Task: estimate the PBEsol result for orthorhombic C$_{2}$N$_{2}$S in Cmce (on the lattice of C2N2Se).
Answer: conduction-band effective mass 1.57 mₑ

Q: What does SCAN give for Ag2CuF4 in Cmce (+1% biaxial strain in the (001) plane, other dimensions held)?
A: The magnetic moment is 0.14 μB per atom.

Q: What does M06-HF give for tetragonal CuAlSiTe$_{4}$ in I-4 (-3% biaxial strain in the (001) plane, other dimensions held)?
A: The theoretical smallest valence-to-conduction band gap at the same k-point is 6.727 eV.

Q: What does LAK give for ZrTaW in Imma (remark: doubtful: it includes the strain energy of another functional's geometry)?
A: The enthalpy of formation is -0.03 eV/atom.

Q: What does BEEF-vdW give for Ni5Cu2 in Immm?
A: The magnetic moment is 0.33 μB per atom.

Q: What does HSE06 give for monoclinic CsIBr in Cm (Cm order with 25% unlike pairs)?
A: The theoretical band gap is 2.75 eV.

Task: estimate the PBEsol result for orthorhombic Fe$_{2}$Pd$_{3}$Pt$_{2}$Ni in Amm2 (-3% uniaxial strain along [010]).
Answer: cell volume per atom 13.4 Å3/atom

Q: What does r2SCAN give for tetragonal CsRb$_{2}$AsO$_{4}$ in I-42m?
A: The cell volume per atom is 22.1 Å3/atom.

Task: estimate the HSE06 result for monoclinic NiAg$_{5}$In$_{4}$ in C2/m (+2.4% biaxial strain in the (001) plane) (remark: doubtful).
Answer: total energy per atom referenced to zero strain 6.035 meV per atom

Q: What does HSE06 give for tetragonal CuCo$_{2}$Al$_{3}$ in I4/mmm (+4.5% shear strain between [100] and [001])?
A: The near-Fermi-level density of states (DOS, window half-width ≈ 0.4 eV) is 0.307 states/eV per atom, the total energy per atom referenced to zero strain is 10.04 meV per atom and the shear component of the stress tensor is 6.106 GPa.

Q: What does HSE06 give for monoclinic Zr$_{2}$W$_{2}$N$_{3}$ in C2/m (+1.6% uniaxial strain along [100])?
A: The theoretical band gap is 0.00 eV.

Task: estimate the LC-ωPBE result for rhombohedral BaP$_{2}$HfO$_{6}$ in R-3.
Answer: theoretical band gap 9.12 eV

Q: What does BLYP give for cubic Ni$_{3}$Sn in Pm-3m (on the lattice of Ni3Fe)?
A: The theoretical band gap is 0.00 eV.
In the lab, unstrained Ni3Sn (P63/mmc) shows a band gap of 0 eV (a metal, no gap).

Task: estimate the r2SCAN result for tetragonal FeSi$_{5}$ in I4/mcm.
Answer: elastic stiffness constant C$_{33}$ 362.9 GPa, elastic stiffness constant C$_{44}$ 32.65 GPa, isotropic Poisson ratio (VRH) 0.324, speed of sound (longitudinal, polycrystalline) 7.340 km/s, v$_{t}$ (polycrystal) 3.745 km/s and Debye temperature derived from elastic moduli 532.4 K

Task: estimate the TPSS result for cubic TiRuRhAl in F-43m (+2.4% biaxial strain in the (110) plane, other dimensions held).
Answer: near-Fermi-level density of states (DOS, window half-width ≈ 0.2 eV) 0.073 states/eV per atom

Q: What does PBEsol give for RbKCo4Te4 in C2/m (spins ferromagnetic)?
A: The magnetic moment is 0.33 μB per atom.